DFT results

When GaAl2P3 (P3m1) (cell parameters taken from InAl2P3) is calculated with HSE06 hybrid DFT, the computed energy gap is 2.34 eV.

We ran rev-vdW-DF2 on NbMoTe4 (P-6m2) and found that its volume per atom is 25.9 A^3/atom.

We ran r2SCAN meta-GGA on BaNi2P2O8 (R-3) and found that its largest on-site spin moment is 1.688 μB. Experiment gives it an ordered moment of 2 μB (for Ni, 4.2 K, neutron diffraction).

When Ta5VN6 (Cm) is calculated with r2SCAN meta-GGA, the volume per atom is 11.0 A^3/atom.

We ran PET-MAD-S 1.6+D3(BJ) (machine-learned potential) on AlB3N4 (Imm2) (P = 1.5 GPa) and found that its volume per atom is 9.4 A^3/atom.

When WMoTe4 (P-3m1) (+1% uniaxial strain along [0001]) is calculated with rev-vdW-DF2, the mean strain normal to the load axis is -0.068 %.

When ordered Ta0.5Nb0.5C (P-6m2) (P-6m2 ordered phase, 25% dissimilar pairs) is calculated with DFT (PBE), the computed energy gap is 0.00 eV.

We ran DFT (PBEsol) on Ni4SiHf3 (Pm) and found that its density of states N(E) averaged over approximately EF ± 0.2 eV is 0.586 states/eV per atom.

We ran DFT (PBE) on ordered K0.5Rb0.5MnF3 (Fm-3m) (biaxially strained by +0.75% in the (001) plane) and found that its volume per atom is 15.8 A^3/atom.

We ran DFT-LDA on ordered Ge0.5Si0.5SSe (C2) (remark: without LO-TO splitting) and found that its highest Γ-point phonon frequency is 516 1/cm.

When Li4CaZnSn2 (R-3m) (on the lattice of Li4CaCdSn2) is calculated with DFT (PBE), the mean nearest-neighbour distance is 2.810 Å and the mean distance between the zinc site and the 8 closest atoms is 2.837 Å.

When Hf2ZrSnO8 (Pmm2) is calculated with MACE-MPA-0 (machine-learned potential), the volume per atom is 11.5 A^3/atom.

We ran DFT (PBEsol) on NaAuRe2O8 (I-4) (P = 4.5 GPa) (remark: doubtful) and found that its reciprocal of the direction-averaged inverse hole effective mass is 3.824 m_0.

We ran r2SCAN meta-GGA on Pb2BiNbO6 (Amm2) (cell parameters taken from Ba2BiNbO6) and found that its computed lowest direct bandgap is 2.083 eV.

We ran DFT (PBEsol) on Ta2Mo2Co11Ni (Amm2) (biaxially strained by -2.25% in the (001) plane) and found that its total magnetic moment per atom is 0.11 μB per atom.

We ran DFT (PBEsol) on Si3Sb4 (P63/m) (-1.5% uniaxial strain along [1-100]) (remark: doubtful) and found that its density of states N(E) averaged over approximately EF ± 0.4 eV is 0.275 states/eV per atom.

When TiMoS4 (P-6m2) is calculated with optB88-vdW, the volume per atom is 18.8 A^3/atom.

We ran DFT (PBEsol) on GaBNSb (R3m) (P = 3 GPa) and found that its density of states N(E) averaged over approximately EF ± 0.2 eV is 0.141 states/eV per atom.

We ran HSE06@PBE on ordered Cs0.5Rb0.5AlBr0.5Cl2.5 (Imm2) (cell parameters taken from CsRbTl2BrCl5) and found that its computed energy gap is 3.20 eV.

When ScSb3Se3Te3 (Cm) is calculated with PBE+D3(BJ), the volume per atom is 28.5 A^3/atom.

When ordered AlP0.75Sb0.25 (R3m) is calculated with GFN1-xTB (tight binding), the volume per atom is 22.2 A^3/atom.

When y-Y2Si2O7 is calculated with r2SCAN meta-GGA (remark: without LO-TO splitting), the highest Γ-point phonon frequency is 1052 1/cm.

We ran DFT (PBE) on ordered In0.6Ga0.4As (Cm) (biaxially strained by -1% in the (100) plane) and found that its longest As bond length in the first coordination shell is 2.684 Å and its strain perpendicular to the (100) plane is 0.686 %.

We ran SCAN on PbHgSSe (Pmm2) (at 3 GPa) and found that its density of states N(E) averaged over approximately EF ± 0.2 eV is 0.203 states/eV per atom and its average vF is 8.144 10⁵ m/s.